VMn₂Te₅ (C2/c) by r2SCAN+rVV10 → computed band gap 0.00 eV
corundum-type indium oxide (R3̄c) by r2SCAN+rVV10 → computed band gap 1.81 eV [lab value: band gap = 3.0 eV (corundum type, approximate)]
rock-salt gadolinium nitride by DFT-HSE06 → computed band gap 0.00 eV [lab value: GdN (Fm-3m): band gap = 0.95 eV (film, 95 nm, optical absorption)]
Fe₄TaTiGe₂ (P4/mmm) by DFT-r2SCAN → computed band gap 0.00 eV
Zn4HfN4 (Pnnm) by DFT-r2SCAN → computed band gap 0.76 eV
palladium dioxide (Pbcn) by r2SCAN+U → computed band gap 0.32 eV
CaCdO2 (R-3m) by DFT-HSE06 → computed band gap 3.41 eV [lab value: Cd0.5Ca0.5O (alloy, Fm-3m): optical gap = 2.83 eV]
aluminum phosphate-34 by DFT-HSE06 → computed band gap 7.50 eV [lab value: AlPO4 (phase not stated): optical gap = 8.1 eV]
Ca₂C₂Te (R3̄m) by DFT-r2SCAN → computed band gap 1.52 eV
Sn₂La₂O₅ (P2/c) by r2SCAN+rVV10 → computed band gap 1.93 eV
KBa₂Be₂BC₆O₁₈ (C2) by DFT-HSE06 → computed band gap 7.10 eV
Hf₂ON₂ (Cmc2₁) by DFT-HSE06 → computed band gap 4.52 eV
BiAg₅SeS₃ (P2₁) by r2SCAN+rVV10 → computed band gap 1.41 eV
indium hydroxide (R3̄) by DFT-HSE06 → computed band gap 4.68 eV [lab value: In(OH)3 (Im-3): band gap = 5.17 eV]
magnesium antimonide (Ia3̄) by r2SCANh → computed band gap 2.01 eV [lab value: Mg3Sb2 (α, P-3m1): band gap = 0.82 eV (298 K)]
SiTeS (Cc) by DFT-HSE06 → computed band gap 2.43 eV